Computed values

| crystal | space group | case | experiment | functional | remark | result |
|---|---|---|---|---|---|---|
| YIn2N3 | C2/c | biaxially strained by -3% in the (001) plane | - | DFT (PBEsol) | - | volume 12.6 Å3/atom |
| W4MoN5 | P-6m2 | - | - | DFT (LDA) | doubtful | mean density of states in a window of roughly ±0.2 eV centred on EF 0.557 states/eV per atom |
| BaGa2B2 | I4/mmm | - | - | DFT (PBE) | - | crystallographic density Dx 5.647 g/cm³; mean nearest-neighbor separation 2.470 angstrom; cell length a 3.918 angstrom; mean bond length between the Ga site and its 4 nearest neighbours 2.274 angstrom |
| Ca2PI | R-3m | +1.2% axial strain in the [11-20] direction | - | PBE+D3(BJ) | - | hole eff. mass (directional harmonic avg.) 0.677 m₀; ΔE vs. the undeformed cell 0.851 meV/atom; stress along the uniaxial loading direction (positive for tension) 0.792 GPa |
| 2H-SiC | P63mc | - | SiC (3-layer polytype, F-43m): highest zone-centre phonon = 795 cm⁻¹ (Raman) | PET-OMAD-S (machine-learned potential) | without LO-TO splitting | ω_max(Γ) 839 cm⁻¹ |
| Ca2LaGeP | P4mm | - | - | WC | - | calculated band gap 0.00 eV |
| CdSn5O6 | Cm | - | - | DFT (LDA) | - | lowest optical-branch frequency at the BZ center (negative for an imaginary mode) 58.14 cm⁻¹ |
| cubic perovskite SrNbO3 | - | biaxially strained by +2.4% in the (001) plane | - | WC | doubtful: the k-mesh, or the interpolation on it, may be too coarse | total density of states (TDOS) at EF 0.262 states/eV per atom |
| cubic SrTiO3 | - | biaxially strained by +3% in the (001) plane | - | DFT (PBE) | - | ΔE vs. the undeformed cell 21.81 meV/atom; average in-plane stress (tensile positive) 9.015 GPa |
| cubic perovskite AgMgF3 | Pm-3m | fixed NaMgF3 cell | - | PBE+D3(BJ) | - | ν_VRH 0.303; longitudinal acoustic velocity (polycrystalline average) 5.379 km s⁻¹; transverse wave speed cT in a polycrystalline solid 2.858 km s⁻¹; Debye temperature from elastic constants 415.8 K |
| ZrHfO4 | P21 | - | - | DFT (PBE) | - | formation energy per atom -3.51 eV/atom |
| WMoO6 | Fm-3m | biaxially strained by +3% in the (001) plane | - | DFT (PBEsol) | doubtful: the gap is so narrow that the bands may be crossed or inverted | calculated smallest direct gap 0.065 eV |
| MoP | I41md | - | - | LAK | - | mean density of states in a window of roughly ±0.2 eV centred on EF 0.548 states/eV per atom; average vF 4.302 10⁵ m/s |
| Sn7Si | P-43m | - | - | DFT (PBEsol) | doubtful | Voigt–Reuss–Hill shear modulus 18.20 GPa; aggregate Young's modulus Y (VRH) 48.13 GPa; C11 67.10 GPa; C12 34.22 GPa; C44 19.47 GPa; ν_VRH 0.322 |
| RhNi2Fe3 | P3m1 | - | - | DFT (PBE) | doubtful: it includes the strain energy of another functional's geometry | formation energy per atom 0.00 eV/atom |
| CoPtNi | Imm2 | +2% biaxial strain in the (001) plane, other dimensions held | - | DFT (PBE) | - | mean nearest-neighbor separation 2.595 angstrom; min. Pt–1NN distance 2.590 angstrom; maximum distance from Pt to its first-shell neighbors 2.706 angstrom |
| Sn3Ge8Si3 | Cm | - | - | DFT (PBE) | - | cell length a 13.78 angstrom; lattice constant b 4.148 angstrom; c 12.54 angstrom; crystallographic density Dx 4.758 g/cm³; mean nearest-neighbor separation 2.496 angstrom; angle β between the conventional lattice vectors a and c 95.99 deg |
| PbSiC2 | P3m1 | - | - | DFT (PBEsol) | - | volume 14.0 Å3/atom |
| SrIrCd4 | Pmma | biaxially strained by +1.5% in the (001) plane | - | optB88-vdW | - | calculated band gap 0.00 eV |
| CrB-type CaSi | Cmcm | - | formation enthalpy = -99.21 kJ/mol, or -0.5141 eV/atom (powder, 298 K, Knudsen effusion mass spectrometry and microbalance) | LAK | doubtful: it includes the strain energy of another functional's geometry | formation energy per atom -0.49 eV/atom |
| alpha-WSnO4 | - | biaxially strained by -1.2% in the (010) plane | - | DFT (PBEsol) | - | average electron effective mass 1.16 m₀ |
| ScSb3Se2Te4 | R3m | - | - | DFT (LDA) | - | volume 28.7 Å3/atom |
| Sn3N4 | I-43d | - | - | DFT (PBE) | - | average electron effective mass 0.23 m₀ |
| NiAs-type TiTe | - | - | a = 3.83, c = 6.39 Å (NiAs type (B8)) | DFT (PBE) | - | cell length a 3.697 angstrom; c 7.258 angstrom; crystallographic density Dx 6.784 g/cm³; mean nearest-neighbor separation 2.801 angstrom |